Experiment gives La10OSe14 (I41/acd) a volume of 26.70 Å³/atom (293 K, diffraction). DFT-PBE predicts that tetragonal La10OSe14 (space group I4_1/acd) has a volume of 27.1 Å³/atom. AM05 gives monoclinic NaH3Se2O6 (space group P2_1/c) a volume of 12.8 Å³/atom.